Benchmark for LiZnSb (P63mc)

Lattice constant c: calculated: LDA 7.004 Å | experiment: 7.154 Å (powder XRD); 7.157 Å (GaGeLi type, diffractometer)
Density: calculated: HSE06+D3 5.64 g/cm³; LDA 5.667 g/cm³ | experiment: 5.222 g/cm³ (GaGeLi type)
Lattice constant a: calculated: LDA 4.328 Å | experiment: 4.428 Å (powder XRD); 4.431 Å (GaGeLi type, diffractometer); 4.42 Å